Calculated properties

With r²SCAN, we obtain for Cs2P2SO5 (Imm2) (+2% biaxial strain in the (001) plane, other dimensions held) a mean distance to the closest neighbouring atom of 1.949 Å, a shortest S–neighbor distance in the first coordination shell of 2.141 Å and a longest S–neighbour distance in the first coordination sphere of 2.141 Å.

With MACE-MPA-0 (machine-learned potential), we obtain for BaVF6 (R-3m) (remark: doubtful: the cell is unstable against strain in DFT) a bulk modulus B0 of 44 GPa.

With GGA-PBEsol, we obtain for Sr2CN2O (R-3m) a mh* (harmonic average over directions) of 0.980 m_e, a Hill shear modulus of 19.90 GPa, a VRH Young's modulus of 54.86 GPa, a c11 of 107.4 GPa and a c12 of 48.88 GPa.

Calculations on Ba3MgO (Pm-3m) with GGA-PBEsol yield a polarization-averaged intraband plasma energy of 3.365 eV, a direction-averaged resistivity scaling figure of merit (ρ0λ) of 18.40 10⁻¹⁶ Ω m², a Poisson's ratio νH in the Hill approximation of 0.310, a polycrystalline longitudinal elastic wave velocity vl of 3.217 km/s, an aggregate shear-wave velocity VS of 1.689 km/s and a Debye temperature from elastic wave velocities of 174.9 K.

With r²SCAN, we obtain for Ga2AlB2As5 (Cm) a unit-cell edge length a of 19.75 Å, a b lattice parameter of 3.741 Å, a unit-cell edge length c of 5.296 Å, a density of 4.956 g/cc, a mean distance to the closest neighbouring atom of 2.216 Å and a β angle of the conventional unit cell of 105.5 deg.

Calculations on Ni2PtCo (P4/mmm) with SOGGA (remark: without LO-TO splitting) yield a highest Γ-point phonon frequency of 259 cm^-1.

Experimentally, Ga5PAs4 (alloy, F-43m) has a band gap of 1.62 eV (300 K). Calculations on Ga5PAs4 (I-4m2) with r2SCANh yield a calculated band gap of 1.69 eV.

With r²SCAN, we obtain for Au4O3 (I41/amd) a density of 12.03 g/cc, a mean distance to the closest neighbouring atom of 2.068 Å, a unit-cell edge length a of 6.788 Å, a unit-cell edge length c of 10.02 Å and an average distance from the Au site to its first coordination shell of 2.110 Å.

Calculations on Mg2Pd3Sb (C2/m) with GGA-PBEsol yield a density of states within about 0.4 eV of the Fermi energy of 0.349 states/eV per atom.

With AM05, we obtain for Cs2CaCd2S4 (C2/m) an average volume per atom of 28.8 Å³/atom.

Experimentally, HgTe (zinc blende, F-43m) has a highest zone-centre phonon of 116 cm⁻¹ (film, 1.5 K, resonant Raman scattering). Calculations on HgTe (F-43m) (+2% uniaxial strain along [111]) with SG4 (remark: without LO-TO splitting) yield a highest Γ-point phonon frequency of 108 cm^-1.

With DFT-LDA, we obtain for hexagonal close-packed titanium a density of states within about 0.2 eV of the Fermi energy of 1.135 states/eV per atom and an avg. Fermi velocity vF of 2.700 10⁵ m/s.

With PET-OMat-S (machine-learned potential), we obtain for Si7C (Amm2) a minimum optical phonon frequency ω_min at the Γ point (imaginary modes negative) of 85.63 cm^-1.

Calculations on Rb2KIrO6 (Fm-3m) with DFT-LDA yield an average volume per atom of 16.0 Å³/atom.

With GGA-PBEsol, we obtain for K2AlTlI6 (R3) an effective mass of electrons of 0.49 m_e.

With CHGNet 0.3.0 (machine-learned potential), we obtain for LiSrP (P-6m2) (+2.4% biaxial strain in the (11-20) plane) (remark: without LO-TO splitting) a highest Γ-point phonon frequency of 372 cm^-1.

Calculations on Sc4Hf2AlInC2 (I4/mmm) with GGA-PBEsol yield a bulk modulus B0 of 122 GPa.

Calculations on V2Ru3In (P4/mmm) with PET-MAD-S 1.6 (machine-learned potential) (remark: without LO-TO splitting) yield a highest Γ-point phonon frequency of 324 cm^-1.

Calculations on Li2AgAsS4 (I-42m) with r²SCAN yield a mh* (harmonic average over directions) of 1.294 m_e.

Calculations on La4Se3S3 (Pmc2_1) with r²SCAN yield a mh* (harmonic average over directions) of 0.690 m_e, a highest phonon frequency at q = 0 for the cell used in the calculation of 278.8 cm^-1 and an energy relative to the composition-weighted average of La2S3 and La2Se3 in their Pnma forms of 11.71 meV/atom.

With GGA-PBEsol, we obtain for Li6Ag2B (Fm-3m) an enthalpy of formation of 0.22 eV per atom.

With r2SCAN+rVV10, we obtain for W3MoSe8 (P-6m2) (biaxially strained by -1.2% in the (0001) plane) (remark: without LO-TO splitting) a highest Γ-point phonon frequency of 358 cm^-1.

With PET-OMat-S (machine-learned potential), we obtain for Ca3Mg (Pm-3m) a minimum optical phonon frequency ω_min at the Γ point (imaginary modes negative) of 122.0 cm^-1.

With MS2, we obtain for Sc2InBN4 (Pm) (remark: doubtful: it includes the strain energy of another functional's geometry) an enthalpy of formation of -0.82 eV per atom.